First-principles data

At the PBE+D3(BJ) level, Ti3ReS8 in P-6m2 shows a crystallographic density D_x of 4.526 g/cc, an average nearest-neighbor distance of 2.413 angstrom, a cell parameter a of 3.277 angstrom, a unit-cell edge length c of 23.14 angstrom and a Ti-site bond length averaged over the 6 nearest neighbours of 2.420 angstrom.

According to GGA-PBE, Zr2Nb4C3 in P-3m1 has a crystallographic density D_x of 7.218 g/cc, an average nearest-neighbor distance of 2.220 angstrom, a cell parameter a of 3.185 angstrom, a unit-cell edge length c of 15.45 angstrom and a Zr-site bond length averaged over the 3 nearest neighbours of 2.295 angstrom.

According to r²SCAN, Y2Sc5AlN8 in C222 has a crystallographic density D_x of 4.686 g/cc, an average nearest-neighbor distance of 2.235 angstrom, a cell parameter a of 6.492 angstrom, a cell length b of 9.101 angstrom, a unit-cell edge length c of 6.496 angstrom and an Al-site bond length averaged over the 6 nearest neighbours of 2.235 angstrom.

At the GGA-PBEsol level, Co3Ni3Cd2N2 in P4mm shows a crystallographic density D_x of 9.233 g/cc, an average nearest-neighbor distance of 2.046 angstrom, a cell parameter a of 3.793 angstrom and a unit-cell edge length c of 7.573 angstrom.

According to r²SCAN, In4GaBP6 in Cm has a crystallographic density D_x of 4.539 g/cc, an average nearest-neighbor distance of 2.338 angstrom, a cell parameter a of 17.58 angstrom, a cell length b of 3.941 angstrom, a unit-cell edge length c of 7.865 angstrom and a conventional unit cell angle β of 103.0 °.

According to GGA-PBEsol, BaSr2Hf3O9 in P-3m1 has a crystallographic density D_x of 7.832 g/cc, an average nearest-neighbor distance of 2.222 angstrom, a cell parameter a of 5.832 angstrom, a unit-cell edge length c of 7.140 angstrom and a Hf-site bond length averaged over the 6 nearest neighbours of 2.062 angstrom.

As measured, SiC (R3m) has a = 3.08, c = 52.89 Å (21R). As measured, SiC (6H, P63mc) has a density of 3.217 g/cm³ (X-ray). According to r²SCAN, 21R-SiC has a crystallographic density D_x of 3.151 g/cc, an average nearest-neighbor distance of 1.867 angstrom, a cell parameter a of 2.873 angstrom, a unit-cell edge length c of 62.08 angstrom and a C-site bond length averaged over the 4 nearest neighbours of 1.773 angstrom.

According to GGA-PBEsol, Cu2CdSiO4 in P-3m1 has a crystallographic density D_x of 5.862 g/cc, an average nearest-neighbor distance of 1.883 angstrom, a cell parameter a of 3.026 angstrom, a unit-cell edge length c of 11.85 angstrom and a Cd-site bond length averaged over the 6 nearest neighbours of 2.217 angstrom.

When HfCo (Pm-3m) is measured, a = 3.165 Å (primitive cubic, powder, mechanically alloyed). According to GGA-PBEsol, B2 HfCo in Pm-3m (remark: not the ground state) has a crystallographic density D_x of 13.09 g/cc, an average nearest-neighbor distance of 2.695 angstrom, a cell parameter a of 3.111 angstrom and a Co-site bond length averaged over the 8 nearest neighbours of 2.695 angstrom.

At the GGA-PBEsol level, ZrW2HfSi4 in Pm shows a crystallographic density D_x of 10.10 g/cc, an average nearest-neighbor distance of 2.527 angstrom, a cell parameter a of 4.953 angstrom, a cell length b of 3.977 angstrom, a unit-cell edge length c of 6.256 angstrom and a conventional unit cell angle β of 90.29 °.

According to GGA-PBE, MgTl2C2 in P-3m1 has a crystallographic density D_x of 8.668 g/cc, an average nearest-neighbor distance of 2.390 angstrom, a cell parameter a of 3.711 angstrom and a Tl-site bond length averaged over the 4 nearest neighbours of 2.555 angstrom.

When ZrRu (Pm-3m) is measured, a = 3.25 Å (diffraction). At the GGA-PBEsol level, B2 ZrRu in Pm-3m shows a crystallographic density D_x of 9.464 g/cc, an average nearest-neighbor distance of 2.798 angstrom, a cell parameter a of 3.231 angstrom and a Zr-site bond length averaged over the 8 nearest neighbours of 2.798 angstrom.

When TiPt (Pm-3m) is measured, a = 3.192 Å (diffraction). According to GGA-PBEsol, B2 TiPt has a crystallographic density D_x of 13.01 g/cc, an average nearest-neighbor distance of 2.721 angstrom, a cell parameter a of 3.142 angstrom and a Pt-site bond length averaged over the 8 nearest neighbours of 2.721 angstrom.

According to GGA-PBEsol, CsNaMnH6 in F-43m has a crystallographic density D_x of 2.537 g/cc, an average nearest-neighbor distance of 1.935 angstrom, a cell parameter a of 8.281 angstrom and a Na-site bond length averaged over the 12 nearest neighbours of 2.959 angstrom.

At the GGA-PBEsol level, ZrSiC2 in P3m1 shows a crystallographic density D_x of 4.516 g/cc, an average nearest-neighbor distance of 1.970 angstrom, a cell parameter a of 3.326 angstrom, a unit-cell edge length c of 16.51 angstrom and a Zr-site bond length averaged over the 4 nearest neighbours of 2.134 angstrom.

At the GGA-PBEsol level, MnCdTe2 in R3m (remark: not the ground state) shows a crystallographic density D_x of 5.438 g/cc, an average nearest-neighbor distance of 2.723 angstrom, a cell parameter a of 4.522 angstrom, a unit-cell edge length c of 21.86 angstrom and a Cd-site bond length averaged over the 4 nearest neighbours of 2.805 angstrom.

According to GGA-PBEsol, Ga4Se3Te3 in Pm has a crystallographic density D_x of 5.323 g/cc, an average nearest-neighbor distance of 2.505 angstrom, a cell parameter a of 10.37 angstrom, a cell length b of 3.851 angstrom, a unit-cell edge length c of 14.04 angstrom and a conventional unit cell angle β of 90.55 °.

At the GGA-PBE level, PbZnS2 in R3m shows a crystallographic density D_x of 5.179 g/cc, an average nearest-neighbor distance of 2.488 angstrom, a cell parameter a of 3.955 angstrom, a unit-cell edge length c of 23.91 angstrom and a Zn-site bond length averaged over the 4 nearest neighbours of 2.396 angstrom.

Measurements on HfO2 (tetragonal, P42/nmc) find a density of 10.01 g/cm³ (high-temperature phase). At the r²SCAN level, HfO2 in P6_222 shows a crystallographic density D_x of 4.785 g/cc, an average nearest-neighbor distance of 1.937 angstrom, a cell parameter a of 6.130 angstrom, a unit-cell edge length c of 6.734 angstrom and a shortest interatomic distance involving Hf of 1.937 angstrom.

At the GGA-PBEsol level, L21 MnPd2Sb ([001] axis strained uniaxially by +0.8%) shows a crystallographic density D_x of 10.03 g/cc, an average nearest-neighbor distance of 2.756 angstrom, a minimum first-shell distance around Mn of 2.756 angstrom, a distance from manganese to the furthest atom in its first coordination sphere of 2.756 angstrom and an average transverse strain of -0.421 %.

According to GGA-PBEsol, Co3Sn2 in R-3m has a crystallographic density D_x of 9.364 g/cc, an average nearest-neighbor distance of 2.552 angstrom, a cell parameter a of 5.211 angstrom, a unit-cell edge length c of 18.74 angstrom and a Co-site bond length averaged over the 11 nearest neighbours of 2.588 angstrom.

According to GGA-PBE, Lu2In3Al3 in Pmm2 has a crystallographic density D_x of 7.549 g/cc, an average nearest-neighbor distance of 2.988 angstrom, a cell parameter a of 4.361 angstrom, a cell length b of 6.237 angstrom, a unit-cell edge length c of 6.269 angstrom and an Al-site bond length averaged over the 12 nearest neighbours of 3.084 angstrom.

Experimentally, GeF2 (orthorhombic, P212121) has a density of 3.64 g/cm³ (298 K). At the rev-vdW-DF2 level, GeF2 in P42/mnm shows a crystallographic density D_x of 3.866 g/cc, an average nearest-neighbor distance of 2.217 angstrom, a cell parameter a of 5.168 angstrom, a unit-cell edge length c of 3.559 angstrom and a shortest interatomic distance involving Ge of 2.217 angstrom.

According to rev-vdW-DF2, NiAsS3 in C2/m has a crystallographic density D_x of 4.179 g/cc, an average nearest-neighbor distance of 2.294 angstrom, a cell parameter a of 6.419 angstrom, a cell length b of 10.21 angstrom, a unit-cell edge length c of 5.950 angstrom and a conventional unit cell angle β of 110.4 °.